r2SCANh gives Cs2NiAs2 (Cmcm) a calculated VBM–CBM gap of 1.39 eV.

HSE06 predicts that CsCu3O2 (P-3m1) has a V/N of 22.6 Å3/atom. In experiments on CsCu3O2 (P-3m1), the volume is 21.65 Å³/atom (diffraction).